Simulation summary

HSE06 run on BaB2O3F2 (P321) finished: calculated smallest direct gap = 9.07 eV
HSE06 run on Na3MgNbO5 (C2) finished: calculated band gap = 5.30 eV
r²SCAN run on In4Hf3O12 (P-1) finished: mass density = 8.44 g/cm3, formation energy ΔEcp relative to the most competing phases = 56 meV atom⁻¹, E_coh per atom = 6.02 eV atom⁻¹
PBE run on NaFePO4 (Cmcm) finished: mass density = 3.57 g/cm3, E_coh per atom = 4.99 eV atom⁻¹; vs lab value: NaFePO4 (maricite, Pnma): density 3.66 g/cm³
HSE06 run on ε-Fe2O3 finished: calculated band gap = 3.27 eV; vs lab value: Fe2O3 (Pna21): band gap 2.1 eV (film, Tauc plot)
HSEsol run on SrP (P-62m) finished: V/N = 27.6 Å³/atom; vs lab value: volume 28.14 Å³/atom (diffraction)
r²SCAN run on Li2BC (P3m1) finished: mass density = 1.52 g/cm3, formation energy ΔEcp relative to the most competing phases = 14 meV atom⁻¹, E_coh per atom = 4.56 eV atom⁻¹, N(EF) = 0.13 per eV per atom
r2SCAN+U run on Rb2FeF4 (I4/mmm) finished: mass density = 4.13 g/cm3, formation energy ΔEcp relative to the most competing phases = -20 meV atom⁻¹
PBEsol run on LaAcAg2As4 (Cm) finished: mass density = 8.08 g/cm3, N(EF) = 0.17 per eV per atom
HSE06 run on TlSbSe2 (Pm) finished: calculated band gap = 0.78 eV; vs lab value: TlSbSe2 (monoclinic, P21): band gap 0.82 eV (single crystal)
HSEsol run on CuZn3BS5 (P1) finished: calculated band gap = 3.29 eV
r²SCAN run on ScW4B5 (Cmcm) finished: V/N = 10.6 Å³/atom